First-principles data

PtIr₃SiGe₃ (space group #6) was studied in LDA, where its average volume per atom equals 15 A^3/atom.
Within PBEsol, Sr2HfRuO6 (space group I4/m) (-1% biaxial strain in the (001) plane) is found to have an average volume per atom of 13 A^3/atom.
Within PBEsol, MoNiP₂ (space group #164) is found to have an average volume per atom of 13 A^3/atom.
Within r2SCAN+D3(BJ), AuGa2 (space group Fm-3m) is found to have an average volume per atom of 19 A^3/atom. Measurements on it find a volume of 18.57 Å³/atom (diffraction).
Within PET-OMat-S (machine-learned potential), MgZn3Te4 (space group Amm2) is found to have an average volume per atom of 31 A^3/atom.
Pb₂MgS₂Se (space group #164) (under biaxial strain of +1% in the (0001) plane) was studied in r2SCAN+rVV10, where its average volume per atom equals 24 A^3/atom.
Within GFN1-xTB (tight binding), Sn4SiGe5 (space group Imm2) is found to have an average volume per atom of 27 A^3/atom.
Within r2SCAN, Ba₂TiSnO₆ (space group #225) (at 6 gigapascals) is found to have an average volume per atom of 13 A^3/atom.
Within rVV10, BiP (space group #160) is found to have an average volume per atom of 27 A^3/atom.
Within LDA, B2AsSb (space group P-4m2) (+1% biaxial strain in the (001) plane) is found to have an average volume per atom of 16 A^3/atom.
Li2NbTaO6 (space group R-3) (R-3 order with 100% unlike pairs) was studied in PBE, where its average volume per atom equals 11 A^3/atom.
Within rev-vdW-DF2, WMoSeSTe2 (space group P3m1) (+3% biaxial strain in the (0001) plane) is found to have an average volume per atom of 23 A^3/atom.
Within r2SCAN, HgCd₃S₃Te (space group #8) is found to have an average volume per atom of 28 A^3/atom.
Within rev-vdW-DF2, CoBrI (space group #160) is found to have an average volume per atom of 26 A^3/atom.
Mg₃Cd₂Zn₃O₈ (space group #156) (-3% [1-100] uniaxial strain) was studied in PBE, where its average volume per atom equals 13 A^3/atom.
Within r2SCAN, delta-WN (space group P-6m2) is found to have an average volume per atom of 10 A^3/atom. When WN (P-6m2) is measured, the volume is 10.23 Å³/atom (diffraction).
Within vdW-DF-C09, CuNbO₃ (space group #167) is found to have an average volume per atom of 11 A^3/atom. In experiments on CuNbO3 (C2/m), the volume is 13.54 Å³/atom (diffraction).
Within rev-vdW-DF2, WMo₃Se₂Te₆ (space group #156) (under biaxial strain of +3% in the (0001) plane) is found to have an average volume per atom of 25 A^3/atom.
Within PET-MAD-S 1.6 (machine-learned potential), TlInAsBr (space group #69) is found to have an average volume per atom of 30 A^3/atom.
scheelite-type SrMoO₄ (space group #88) (+3% [001] uniaxial strain) was studied in PBE, where its average volume per atom equals 15 A^3/atom. Measurements on unstrained SrMoO4 (I41/a) find a volume of 14.59 Å³/atom (diffraction).
Within PBE+D3(BJ), ScIn₂Bi₂As (space group #187) is found to have an average volume per atom of 35 A^3/atom.
InGaAsSb (space group #160) (+1% [0001] uniaxial strain) was studied in PBEsol, where its average volume per atom equals 29 A^3/atom.
Within PBE, Mg₃PAs (space group #67) (under biaxial strain of -2% in the (100) plane) is found to have an average volume per atom of 22 A^3/atom.
Ge₄S₂SeTe (space group #119) (at 2 gigapascals) was studied in LDA, where its average volume per atom equals 20 A^3/atom.